Computed values

Formula  Space group  Case  Functional  Result  experiment
indium orthovanadate-III  -  gallium at the vanadium position, on 1 of 6 sublattice sites  HSE06  a 5.724 Å; lattice parameter b 8.630 Å; cell length c 6.640 Å; average distance from the impurity site to the 4 nearest atoms 1.840 Å; change in average atomic volume 0.345 %  -
diamond-cubic Ge  Fd-3m  Pt substituting for Ge, 1 in 32  r2SCAN  a 5.676 Å; average distance from the impurity site to the 4 nearest atoms 2.405 Å; change in average atomic volume 0.044 %  -
BiAg5Ba2S6  C2/m, no. 12  phosphorus at the sulfur position (next to 1 Ag, 3 Ba and 2 Bi), on 1 of 18 sublattice sites  r2SCAN  a 13.94 Å; lattice parameter b 4.249 Å; cell length c 11.30 Å; average distance from the impurity site to the 6 nearest atoms 2.978 Å; change in average atomic volume 0.488 %  -
Zr2InGa2  P4/mbm  Ge substituting for Ga, 1 in 12  r2SCAN  a 6.962 Å; cell length c 3.991 Å; mean separation between the doped site and its nearest neighbour (NN) 2.439 Å; change in average atomic volume -0.015 %  -
SnLu2Cl2  P-3m1, no. 164  -  r2SCAN+D3(BJ)  a 4.103 Å; cell length c 9.151 Å; theoretical density 6.715 g/cm^3; mean distance to the closest neighbouring atom 2.815 Å; average interlayer spacing 9.151 Å  -
IrBi2  C2/m  -  PBEsol  a 12.92 Å; lattice parameter b 4.103 Å; cell length c 5.865 Å; theoretical density 13.41 g/cm^3; mean distance to the closest neighbouring atom 2.771 Å; β (conventional cell) 103.6 deg  -
K2H2AlOF5  Cmcm, no. 63  -  HSE06  a 9.663 Å; lattice parameter b 8.030 Å; cell length c 7.503 Å  a = 9.2, b = 8.119, c = 7.486 Å (diffraction, on the paper's own axes)
InBi3Se6  Cm, no. 8  germanium at the bismuth position (site 1 of 3), on 1 of 9 sublattice sites  r2SCAN+D3(BJ)  a 7.037 Å; lattice parameter b 4.069 Å; cell length c 19.46 Å; average distance from the impurity site to the 6 nearest atoms 2.853 Å; change in average atomic volume -1.483 %  -
Sn4AgAu2  R-3m, no. 166  gallium at the tin position (4-fold site), doped with 25% gallium  r2SCAN  a 4.423 Å; cell length c 28.14 Å; average distance from the impurity site to the 4 nearest atoms 2.733 Å; change in average atomic volume -5.551 %  -
A15 V3Pd  Pm-3n  Na substituting for V, 1 in 24  r2SCAN  a 4.799 Å; average distance from the impurity site to the 14 nearest atoms 2.839 Å; change in average atomic volume 1.113 %  -
CuAg2PTe4  I-4, no. 82  -  r2SCAN  a 6.301 Å; cell length c 11.58 Å  -
AlFeSi  I4mm, no. 107  nickel at the aluminum position, on 1 of 9 sublattice sites  PBEsol  a 2.992 Å; cell length c 7.852 Å; average distance from the impurity site to the 10 nearest atoms 2.514 Å; change in average atomic volume -2.240 %  -
Rb4TlF5  I4  -  HSE06  a 8.963 Å; cell length c 5.742 Å  -
VMo3S6Se2  Pm, no. 6  -  r2SCAN+D3(BJ)  a 5.551 Å; lattice parameter b 3.203 Å; cell length c 12.34 Å  -
Al9Y2Sr  R-3m, no. 166  -  r2SCAN  a 5.651 Å; cell length c 26.34 Å  -
Pt3Bi4Te2  P31m  -  r2SCAN  a 7.125 Å; cell length c 5.531 Å; theoretical density 11.45 g/cm^3; mean distance to the closest neighbouring atom 2.723 Å; shortest interatomic contact 2.687 Å  -